{"formula": "fcc Ag", "xc": "DFT (PBEsol)", "cell parameter a [angstrom]": 4.054, "experiment": "a = 4.086 Å (fcc, 298 K)"}
{"formula": "dhcp La", "xc": "HSE06 hybrid DFT", "cell volume per atom [A^3/atom]": 38.6, "experiment": "volume = 37.42 Å³/atom (diffraction)"}
{"formula": "orthorhombic NaBF4", "case": "at the r2SCAN geometry", "xc": "RPA", "formation energy [eV atom⁻¹]": -3.14, "experiment": "formation enthalpy = -1774 kJ/mol (single crystal, 298 K)"}
{"formula": "C15 HfV2", "xc": "MACE-MPA-0 (a learned potential that was trained on PBE), at its own relaxed structure and not DFT's", "formation energy [eV atom⁻¹]": 0.04}
{"formula": "HoAu2", "sg": "I4/mmm", "xc": "HSE06+D3", "cell parameter a [angstrom]": 3.625, "length of lattice vector c [angstrom]": 8.862, "experiment": "a = 3.676, c = 8.934 Å (CaC2 type)"}
{"formula": "CoTiO3", "sg": "R-3", "xc": "r2SCAN+U", "cell parameter a [angstrom]": 5.080, "length of lattice vector c [angstrom]": 13.897, "experiment": "a = 5.066, c = 13.918 Å (ilmenite type, 298 K, X-ray diffraction)"}
{"formula": "EuIr2Si2", "sg": "I4/mmm", "xc": "r2SCANh", "Eu spin moment [μB]": 6.77}
{"formula": "CdI2-type VCl2", "sg": "P-3m1", "xc": "PBE0", "calculated smallest direct gap [eV]": 5.15}